PBEsol gives BaCa3Ge4O12 (space group Pm) a calculated smallest direct gap of 1.528 eV.

HSE06+D3 predicts that chloranil (C6Cl4O2) ((001) biaxial strain, ε = -1.5%) has a longest distance from O to its first shell of neighbours of 1.212 Å.

rSCAN gives an isolated sheet of Ga2TeSe (remark: doubtful) an electron affinity of 4.13 eV.

GW (G0W0 from r2SCAN) predicts that C3H20Cl2N2O5Pt (space group P-1) (at 1.5 gigapascals) has a calculated smallest direct gap of 4.695 eV.

r2SCAN predicts that TaNb2MoW12 (space group Fmmm) has a longest distance from Ta to its first shell of neighbours of 2.765 Å.

TM gives MoWSi4 (space group P4/nmm) ((001) biaxial strain, ε = +1%) a calculated band gap of 0.00 eV.

PBEsol gives NbWAl2Rh2 (space group Imm2) an elastic Debye temperature of 430.6 K.

HSE06 gives Ni3ZnO7 (space group R-3) a formation energy of -0.85 eV/atom.

HISS gives C6H4S4 (space group P21/c) (at 3 gigapascals) a calculated band gap of 2.25 eV.

CHGNet 0.3.0 (machine-learned potential) gives MnIn2AlO6 (space group R3) a lowest optical phonon at the zone centre (negative if imaginary) of -279.7 cm⁻¹.

PET-OMat-S (machine-learned potential) gives MnRh5Ni2 (space group I4/mmm) a formation energy of -0.04 eV/atom.

GAM predicts that an isolated sheet of Nb2S3Te (remark: doubtful) has a work function of 5.71 eV.

WC gives Cd4HgS4Te (space group Imm2) an electron effective mass of 0.06 m_e.

PBEsol predicts that V7Mn (space group I4/mmm) has a bulk modulus of 212 GPa.

HSE06+D3 gives 1T-hafnium diselenide (uniaxially strained by +4.5% along [1-100], zero transverse strain) a mean distance to the nearest neighbour of 2.667 Å, a shortest distance from Se to its first shell of neighbours of 2.667 Å and a longest distance from Se to its first shell of neighbours of 2.704 Å.

r2SCAN gives FeMoSe4 (space group P2/c) (remark: without LO-TO splitting) a highest zone-center phonon of 290 cm-1.

SevenNet-l3i5 (machine-learned potential) gives RhAl3 (space group P63/mmc) a volume of 15.5 Å³/atom.

r2SCAN gives bcc silver (under uniaxial strain of +1.2% in the [001] direction) a volume of 17.4 Å³/atom. When unstrained Ag (Fm-3m) is measured, the volume is 16.87 Å³/atom (diffraction).

SevenNet-0 (machine-learned potential) gives MoNi7 (space group Fm-3m) a lowest optical phonon at the zone centre (negative if imaginary) of 109.7 cm⁻¹.

r2SCAN predicts that Ti2ReGa2 (space group P4/mbm) has a formation energy of -0.47 eV/atom.

r2SCAN gives Nb5Se4 (space group I4/m) (under +1.5% shear between [001] and [100]) a calculated band gap of 0.00 eV. In experiments on unstrained Nb5Se4 (I4/m), the band gap is 0 eV (a metal, no gap).

PBEsol+D3 gives RbAgC2 (space group P42/mmc) a hole mass (harmonic mean over directions) of 2.166 m_e.

PBEsol gives Mg2SiO4 (magnesium orthosilicate) (space group P-3m1) ((0001) biaxial strain, ε = -0.8%) a hole mass (harmonic mean over directions) of 3.272 m_e, an energy relative to the unstrained cell of 1.192 meV/atom and a mean in-plane stress, positive in tension of -1.944 GPa.

PBEsol gives Co2Cu (space group I4/mcm) a formation energy of 0.42 eV/atom.